NaLiMgSe2 [P3m1] / DFT-HSE06 / calculated electronic band gap: 3.13 eV
PoO2 [Fm-3m] / DFT-HSE06 / volume: 13.3 Å^3/atom [experiment: volume 15.33 Å³/atom (diffraction)]
TaMoIr2 [Cmmm] / PBEsol+DMFT / largest screened d-shell local moment in the paramagnetic phase: 0.125 Bohr magnetons / maximum equal-time d-shell moment: 1.756 Bohr magnetons / quasiparticle mass enhancement factor m*/mb: 1.047
ZrO2 [Pnma] / HSE06+BSE / n at 589 nm including e–h interaction: 2.265 [experiment: ZrO2 (phase not stated): refractive index 2.2 (at 633 nm)]
Ir2PtNi [I-4m2] / PET-OMat-S (machine-learned potential) / Voigt–Reuss–Hill shear modulus: 122.8 GPa / Young's modulus E in the Hill approximation: 320.1 GPa / C11: 389.6 GPa / C12: 220.1 GPa / C13: 198.5 GPa / C33: 423.4 GPa
CoNiAl2 [P4/mmm] / DFT-HSE06 / volume: 11.5 Å^3/atom
HfWRuC [P-6m2] / WC / N(E) within ~0.2 eV of EF: 0.483 states/eV per atom
CuAl [Pm-3m], (001) in-plane biaxial strain of +0.8% / BEEF-vdW (remark: doubtful: the k-mesh, or the interpolation on it, may be too coarse) / lowest zone-centre optic mode frequency (negative when imaginary): 246.7 cm-1
Rb2TeBr3Cl3 [Cm] / SevenNet-l3i5 (machine-learned potential) / formation energy: -1.24 eV atom⁻¹
NaCl-type InP / DFT-HSE06 / volume: 20.6 Å^3/atom [experiment: InP (F-43m): volume 25.41 Å³/atom (diffraction)]
MgCd2S3 [I-4m2] / PET-OMAD-S (machine-learned potential) / C44: 24.76 GPa / Poisson's ratio from the Hill-averaged bulk and shear moduli: 0.368 / longitudinal sound velocity vl (polycrystalline): 4.504 km s⁻¹ / transverse wave speed cT in a polycrystalline solid: 2.056 km s⁻¹ / θD from elastic constants: 239.3 K
Hg3SnSeTe3 [P4/mmm] / DFT-PBEsol (remark: without LO-TO splitting) / highest phonon wavenumber at q = 0 (without LO–TO splitting): 142 cm-1